DFT results

PbC3O8 (space group Cmmm) | DFT-PBE | mean atomic volume: 10 Å3/atom
orthorhombic K₂BaSi₄ (potassium barium silicide) (space group Ima2, orthorhombic) | DFT-PBE | a: 10.04 angstrom | lattice parameter b: 19.20 angstrom | unit-cell parameter c: 8.971 angstrom | ρ_calc: 2.520 g/cm^3 | ⟨d_NN⟩: 2.805 angstrom | minimum first-shell distance around Si: 2.404 angstrom
monoclinic B₄P₂AsSb (space group Cm, monoclinic) | MACE-MPA-0 (machine-learned potential) | mean atomic volume: 14 Å3/atom
ordered SiAs₀.₅P₀.₅, sheet, biaxial strain ε_∥ = -2% | DFT-PBE | ⟨d_NN⟩: 2.297 angstrom | thickness t measured between outermost atomic centres: 4.878 angstrom | minimum first-shell distance around Si: 2.260 angstrom | distance from silicon to the furthest atom in its first coordination sphere: 2.417 angstrom
hexagonal Cr₃Mn₃Ir₂ intermetallic (space group P6̄m2, hexagonal) | RPBE (remark: doubtful: it includes the strain energy of another functional's geometry) | formation energy per atom: 0.0 eV/atom
orthorhombic ordered Hf₀.₅Zr₀.₅N (space group Pmmn, orthorhombic) | MACE-MPA-0 (machine-learned potential) | formation energy per atom: -1.7 eV/atom
CrTaSe4, sheet | DFT-PBE | net magnetization: 0.4 Bohr magnetons per atom
β-quartz GeO₂ | DFT-PBE | computed band gap: 2.6 eV [measured: GeO2 (rutile, P42/mnm): band gap 4.68 eV (10 K, optical absorption)]
monoclinic NbMoO₄ (niobium molybdenum oxide) (space group C2/m, monoclinic), +1.2% (010) biaxial strain | DFT (LDA) | computed band gap: 0.0 eV
monoclinic Mo₂W₂S₇Se (space group Pm, monoclinic), [010] axis strained uniaxially by -3% | PBE+D3(BJ) | computed band gap: 0.8 eV
orthorhombic K₂TaNbS₆ (potassium tantalum niobium sulfide) (space group Pmm2, orthorhombic) | DFT-PBEsol | computed band gap: 0.0 eV
Co4HfZrGe4 (space group Cmmm) | DFT-PBE | electronic density of states near the Fermi level (within about 0.2 eV): 0.666 states/eV per atom
9R Li, [0001] axis strained uniaxially by +2% | PET-MAD-S 1.6 (machine-learned potential) (remark: without LO-TO splitting) | highest phonon wavenumber at q = 0 (without LO–TO splitting): 260 cm-1
rhombohedral HfSi₄C₅ (space group R3m, rhombohedral) | DFT-PBEsol | computed minimum direct energy gap: 1.341 eV
trigonal Co₂Ag₃Cu₁₁ intermetallic (space group P3m1, trigonal) | EAM (force field) | lowest zone-center optical phonon frequency (negative if imaginary): 14.56 cm-1
omega-phase Ti | DFT-PBEsol | mean atomic volume: 16 Å3/atom [measured: Ti (P63/mmc): volume 17.64 Å³/atom (diffraction)]
h-BN (space group P63/mmc), +1.6% uniaxial strain along [1-100], other dimensions held | GW (G0W0@PBE) | computed minimum direct energy gap: 5.006 eV [measured: BN (hexagonal layered, P63/mmc): smallest direct gap 6.36 eV (film, 300 K, photocurrent excitation spectroscopy)]
orthorhombic Ba₂ZrRuO₆ (barium zirconium ruthenium oxide) (space group Cmmm, orthorhombic), with the lattice vectors of Ba₂TiRuO₆ | DFT-PBE | ⟨d_NN⟩: 2.156 angstrom | average distance from the Zr site to its 6 nearest neighbors: 2.028 angstrom
trigonal PtKS₆I (space group P3̄1c, trigonal) | DFT-PBE (remark: doubtful: it includes the strain energy of another functional's geometry) | ΔE relative to the P312 configuration: 0.549 meV/atom
rhombohedral KNbSe₃ (potassium niobium selenide) (space group R3m, rhombohedral) | DFT (LDA) | formation energy per atom: -0.8 eV/atom
hexagonal Os₃Ga intermetallic (space group P6₃/mmc, hexagonal) | DFT-PBE | ρ_calc: 18.40 g/cm^3 | ⟨d_NN⟩: 2.680 angstrom | a: 5.543 angstrom | unit-cell parameter c: 4.344 angstrom | average distance from the Os site to its 12 nearest neighbors: 2.738 angstrom
GaAl3N4 (space group P-43m), at 16 GPa | MS2 | mean atomic volume: 10 Å3/atom
Ba-I | PW91+SOC | electronic density of states near the Fermi level (within about 0.2 eV): 1.239 states/eV per atom | average v_F: 3.890 10⁵ m/s
MgZn4O5 (space group Imm2) | DFT-r2SCAN | mean atomic volume: 12 Å3/atom
zincblende HfC (space group F4̄3m, cubic) | DFT-PBEsol | polycrystalline Poisson's ratio ν (Hill average): 0.437 [measured: HfC (rock salt, Fm-3m): Poisson's ratio 0.17]
monoclinic BaSr₂Sn₃O₆ (barium strontium tin oxide) (space group C2, monoclinic), -1.2% (001) biaxial strain | PET-OMat-S (machine-learned potential) | strain energy per atom: 1.211 meV/atom | avg. in-plane stress (+ = tension): -0.849 GPa
W2IrAg (space group Pmm2) | revTPSS | mean atomic volume: 15 Å3/atom
rhombohedral Pt₃SSe₅ (space group R3, rhombohedral), +1.5% (0001) biaxial strain | PBE+D3(BJ) | strain along the (0001) plane normal: -2.055 %
rhombohedral YGaAl₂O₆ (yttrium gallium aluminum oxide) (space group R32, rhombohedral), +2% (0001) biaxial strain | DFT-PBE | a: 5.270 angstrom | unit-cell parameter c: 27.18 angstrom | ρ_calc: 4.703 g/cm^3 | ⟨d_NN⟩: 1.972 angstrom | minimum first-shell distance around O: 1.910 angstrom | distance from oxygen to the furthest atom in its first coordination sphere: 2.434 angstrom
L10 PtCo, ferromagnetic (110) sheets with alternating magnetization | DFT-r2SCAN | electronic density of states near the Fermi level (within about 0.4 eV): 1.988 states/eV per atom | largest single-site spin moment (m_max): 1.880 Bohr magnetons [measured: PtCo (P4/mmm): ordered moment 1.7 μB (for Co, on a powder)]
tetragonal Cu₃SnO (copper tin oxide) (space group P4̄m2, tetragonal) | DFT-PBE | mean atomic volume: 15 Å3/atom
monoclinic Cd₃SeTe₂ (space group C2, monoclinic) | bond-order (force field) (remark: doubtful: it relaxed to a cell whose proportions differ from the given one's by over 8%) | mean atomic volume: 28 Å3/atom